{"formula": "CoMn2O6", "sg": "No. 12", "xc": "r²SCAN+U", "calculated Eg (direct) [eV]": 1.23}
{"formula": "MnBO3", "sg": "No. 148", "xc": "HSE06 hybrid DFT", "calculated Eg (direct) [eV]": 3.06, "calculated density [g/cm^3]": 4.15}
{"formula": "cubic rubidium hexafluorotitanate(IV)", "sg": "No. 225", "xc": "r²SCAN+rVV10", "calculated Eg (direct) [eV]": 5.66}
{"formula": "iodic anhydride", "sg": "No. 7", "xc": "HSE06 hybrid DFT", "calculated Eg (direct) [eV]": 4.46}
{"formula": "Cs2RbYF6", "sg": "No. 14", "xc": "HSE06 hybrid DFT", "calculated Eg (direct) [eV]": 8.59}
{"formula": "Ca2CoFeO6", "sg": "P-1", "xc": "HSE06 hybrid DFT", "calculated Eg (direct) [eV]": 1.53, "calculated density [g/cm^3]": 4.59}
{"formula": "Na2Be4CP2", "sg": "I4/mmm", "xc": "r²SCAN+rVV10", "calculated Eg (direct) [eV]": 0.69}
{"formula": "ZnMnS2", "sg": "P3m1", "xc": "HSE06 hybrid DFT", "calculated Eg (direct) [eV]": 3.36}
{"formula": "ScZrTi2N5", "sg": "No. 8", "xc": "HSE06 hybrid DFT", "calculated Eg (direct) [eV]": 2.74}
{"formula": "RbCoO2", "sg": "Pna21", "xc": "r²SCAN+U", "calculated Eg (direct) [eV]": 1.67}
{"formula": "antimony orthophosphate", "sg": "No. 11", "xc": "HSE06 hybrid DFT", "calculated Eg (direct) [eV]": 5.84}
{"formula": "Cs3Au3SbAs", "sg": "No. 160", "xc": "HSE06 hybrid DFT", "calculated Eg (direct) [eV]": 1.85}
{"formula": "RbBa2Ta3O10", "sg": "No. 107", "xc": "HSE06 hybrid DFT", "calculated Eg (direct) [eV]": 2.89}
{"formula": "NaCaGaH6", "sg": "F-43m", "xc": "HSE06 hybrid DFT", "calculated Eg (direct) [eV]": 2.70}
{"formula": "cubic sodium tetrathiophosphate", "xc": "HSE06 hybrid DFT", "calculated Eg (direct) [eV]": 3.46, "calculated density [g/cm^3]": 2.20, "signed distance to the hull of all other phases (positive above) [meV per atom]": 6, "lab value": "density 2.2 g/cm³ (cubic, approximate value); Na3PS4 (P-421c): band gap 4.05 eV (powder, UV-vis diffuse reflectance)"}
{"formula": "NaTlHfF6", "sg": "No. 129", "xc": "r2SCAN meta-GGA", "calculated Eg (direct) [eV]": 5.74}